First-principles data

[DFT (PBEsol)] Fe2AlB2 in Cmmm, uniaxial strain ∥ [100]: +3.6%, transverse dimensions constant: total magnetic moment per atom = 0.48 Bohr magnetons per atom; vs measured: Fe2AlB2 (Cmmm): net moment 0.48 μB/atom (at 2 K, by magnetometry, on a single crystal)
[DFT-LDA] NbTaTi2O8 in C222: total magnetic moment per atom = 0.10 Bohr magnetons per atom
[LDA+SOC] rocksalt neptunium monoselenide: total magnetic moment per atom = 1.54 Bohr magnetons per atom
[DFT (PBEsol)] Hf3Zr2CrN6 in P2/m, +1% uniaxial strain along [100]: total magnetic moment per atom = 0.00 Bohr magnetons per atom
[TM] Pt3Ir2Co5 in P3m1, +2.25% equibiaxial strain in (0001): total magnetic moment per atom = 1.07 Bohr magnetons per atom
[DFT-LDA] CaMnO2 in P4/mmm (remark: not the ground state): total magnetic moment per atom = 0.80 Bohr magnetons per atom
[r2SCAN+rVV10] Pb2NiO3F in P4/nmm: total magnetic moment per atom = 0.15 Bohr magnetons per atom
[DFT-LDA] CoCuAuNi2 in P4mm, +1.6% equibiaxial strain in (001): total magnetic moment per atom = 0.49 Bohr magnetons per atom